With HSE03, we obtain for VOF (space group P41212, no. 92) a maximum local spin moment of 1.640 μ_B.

With r2SCAN+D3(BJ), we obtain for ZrMoS2Te2 (space group P3m1, no. 156) a volume of 23.8 A^3/atom.

With r²SCAN, we obtain for Mg4La2PtLi (space group Amm2, no. 38) a DOS within ~0.2 eV of EF of 0.547 states/eV per atom, a G_VRH of 21.98 GPa, a VRH-averaged elastic modulus E of 56.71 GPa, a Voigt-Reuss-Hill Poisson ratio ν_VRH of 0.290, a polycrystalline longitudinal elastic wave velocity vl of 3.912 km/s and a transverse elastic wave velocity in the polycrystal of 2.126 km/s.

With HSE, we obtain for Mg2CdS2Te (space group Cmc21, no. 36) (biaxially strained by +4.5% in the (001) plane) a maximum first-shell Te–neighbour separation r_max of 2.895 Å and an out-of-plane strain normal to (001) of -4.118 %.

With HSE, we obtain for Ti2Fe2RhCuAl2 (space group P-4m2, no. 115) (remark: doubtful: it includes the strain energy of another functional's geometry) a formation energy of -0.36 eV/atom.

With MACE-MPA-0 (machine-learned potential), we obtain for CdHg2ZnTe4 (space group I-4, no. 82) a G_VRH of 14.70 GPa, a VRH-averaged elastic modulus E of 38.87 GPa, a C11 of 47.88 GPa, a C12 of 30.49 GPa, a C13 of 30.80 GPa and a C33 of 47.70 GPa.

With vdW-DF2, we obtain for Pt3ZrO (space group Pm-3m, no. 221) a volume of 17.7 A^3/atom.

With GGA-PBEsol, we obtain for PdAu2Sn4 (space group R-3m, no. 166) (at the lattice parameters of PdAu2In4) a DOS within ~0.2 eV of EF of 0.402 states/eV per atom.

Calculations on In3Y4BN8 (space group P3m1, no. 156) with GGA-PBEsol (remark: doubtful: the gap is so narrow that the bands may be inverted) yield a conduction-band effective mass of 0.12 m₀.

With r2SCAN+D3(BJ), we obtain for TaW3S7Te (space group P3m1) a volume of 19.1 A^3/atom.

With GGA-PBEsol, we obtain for Sr2Cr2O5 (space group Pmmm) (remark: doubtful) a maximum local spin moment of 2.195 μ_B.

Calculations on SiSSe (space group P21/c, no. 14) (-2% uniaxial strain parallel to [001]) with PET-OMAD-S+D3(BJ) (machine-learned potential) yield a strain energy per atom of 1.892 meV/atom and an axial stress under uniaxial loading (tensile positive) of -1.287 GPa.

With PBEsol+DMFT, we obtain for Zr4Ir4FeCoNi2Al4 (space group I-42m, no. 121) a maximum PM-phase persistent d-shell moment of 0.805 μ_B, a largest instantaneous d-shell magnetic moment of 1.778 μ_B and a quasiparticle mass renormalization of 1.757.

Calculations on C11H8BrN3O (space group P-1) (at 4 GPa) with r2SCAN+D3(BJ) (remark: doubtful) yield a conduction-band effective mass of 2.31 m₀.

With rSCAN, we obtain for BaSrZr2O6 (space group Imm2, no. 44) a conduction-band effective mass of 0.67 m₀.

With GW (G0W0@LDA), we obtain for InAlPAs (space group Pmm2) (-1.5% uniaxial strain along [001]) a calculated band-gap energy of 1.56 eV.

Calculations on SnPt4S3Se7 (space group P3m1, no. 156) with HSE06+D3 yield a calculated band-gap energy of 0.64 eV.

Calculations on Ba5SrTi4O14 (space group Amm2, no. 38) with GGA-PBEsol yield a calculated direct gap Eg,dir of 1.898 eV.

With PBEsol+D3(BJ)-ATM, we obtain for UAuGa (space group P63/mmc, no. 194) a volume of 18.1 A^3/atom.

With r²SCAN, we obtain for AuAg6 (space group R-3m) (at 5 GPa) a unit cell dimension a of 4.563 Å, a lattice parameter c of 19.53 Å, a mass per unit volume of 11.95 g/cm^3, an avg. NN distance rNN of 2.782 Å, a min. Ag–1NN distance of 2.779 Å and a maximum first-shell Ag–neighbour separation r_max of 2.804 Å.

Calculations on Sc4AsSe3 (space group I4/mmm) with SevenNet-0 (machine-learned potential) yield a wavenumber of the lowest-lying optical phonon at the Brillouin zone centre (negative if imaginary) of 63.16 cm⁻¹.

Calculations on RuPt (space group P4/mmm, no. 123) with vdW-DF-C09 (remark: without LO-TO splitting) yield a maximum zone-center phonon frequency (no LO-TO splitting) of 212 cm⁻¹.

When unstrained UCu2P2 (P-3m1) is measured, the ordered moment is 2 μB (for U). Calculations on UCu2P2 (space group P-3m1) (+1.5% biaxial strain in the (10-10) plane) with PBEsol+SOC yield a DOS within ~0.2 eV of EF of 0.967 states/eV per atom, a maximum local spin moment of 1.692 μ_B and a largest magnitude of the atomic orbital moment μL of 1.901 μ_B.

Calculations on Ir8Ni (space group I4/mmm, no. 139) (biaxially strained by +1% in the (110) plane) with GGA-PBEsol yield a DOS within ~0.2 eV of EF of 1.111 states/eV per atom, a strain energy per atom of 5.021 meV/atom and an average in-plane normal stress (+ tensile, − compressive) of 5.773 GPa.